compound & space group & system & functional & remark & result & lab value \\
\hline
WSSe & - & sheet, two layers, turned 180°, S over Se & rSCAN & doubtful & VBM depth below vacuum 4.60 eV & - \\
MgCdHgTe$_{3}$ & Imm2 & - & PET-OMAD-S (machine-learned potential) & - & volume per atom 34.1 Å3/atom & - \\
HgZnSiSe4 & I-4 & - & PBE+D3(BJ)+U & - & reciprocal of the direction-averaged inverse hole effective mass 0.577 mₑ & - \\
Au3CuSb4 & P2/m & - & DFT (PBE) & - & density of states N(E) averaged over approximately E$_{F}$ ± 0.4 eV 0.441 states/eV per atom & - \\
Co2PdPtNi2 & P3m1 & 1 + 1 superlattice & EAM (force field) & - & volume per atom 12.4 Å3/atom & - \\
LaYNi$_{2}$C$_{4}$ & Pmm2 & superlattice with 2/2 periodicity & PET-OMat-S (machine-learned potential) & - & volume per atom 13.1 Å3/atom & - \\
PdFeCoNi & Pmmm & - & DFT (PBEsol) & - & magnetization M 1.41 μB/atom & Fe0.25Co0.25Ni0.25Pd0.25 (alloy, Fm-3m): saturation moment per atom = 1.458 μB (50 K, isothermal magnetization curve) \\
In2Al2As3Sb & C2 & - & PET-MAD-S 1.6 (machine-learned potential) & - & bulk modulus 58 GPa & - \\
KLaTi$_{2}$O$_{6}$ & Pmm2 & - & DFT (r2SCAN) & - & theoretical bandgap energy 2.31 eV & - \\
PdPtAu$_{2}$ & P$\bar{6}$m2 & superlattice with 1/1 periodicity & EAM (force field) & - & elastic modulus C$_{44}$ 29.20 GPa & - \\
Pb2HfTiN4 & Pmc21 & 2 + 2 superlattice & DFT (PBEsol) & - & m$_{e}$* 0.49 mₑ & - \\
PtTe$_{2}$ & - & 2D slab & PET-OMat-S (machine-learned potential) & doubtful: it includes the strain energy of another functional's geometry & heat of formation -0.39 eV atom⁻¹ & - \\